Simulation summary

crystal	symmetry	functional	bulk modulus [GPa]	expt.
V6CN5	P-3m1	PET-OMat-S (machine-learned potential)	287	-
WGeSi	C2/c	PET-OMat-S (machine-learned potential)	185	-
Y2NiAuC	P4/mmm	DFT-PBEsol	121	-
SiN3Cl	P2_1/m	DFT-PBEsol	6	-
YNbO4	P2/c	SevenNet-l3i5+D3(BJ) (machine-learned potential)	149	-
W2IrNi	P4/mmm	DFT-PBEsol	323	-
Ti2MoSi	P42/mmc	DFT-PBEsol	180	-
ZnCd2Te3	Cmc2_1	DFT-PBEsol	44	-
Nb3CN2	I4/mmm	PET-OMAD-S (machine-learned potential)	289	-
Y2PdAg	Fm-3m	DFT-PBEsol	87	-
LiGeAs	R-3m	rVV10	39	-
SrCaLa4C2Sn2	I4/mmm	PET-OMAD-S (machine-learned potential)	55	-
zinc-blende ZnS	-	AFQMC	84	bulk modulus = 77.1 GPa
Pb4SeS2Te	C2/m	PET-MAD-S 1.6 (machine-learned potential)	49	-
BaSrPb	F-43m	DFT (r2SCAN)	23	-
Hf2ZrSnS8	C2/m	rVV10	38	-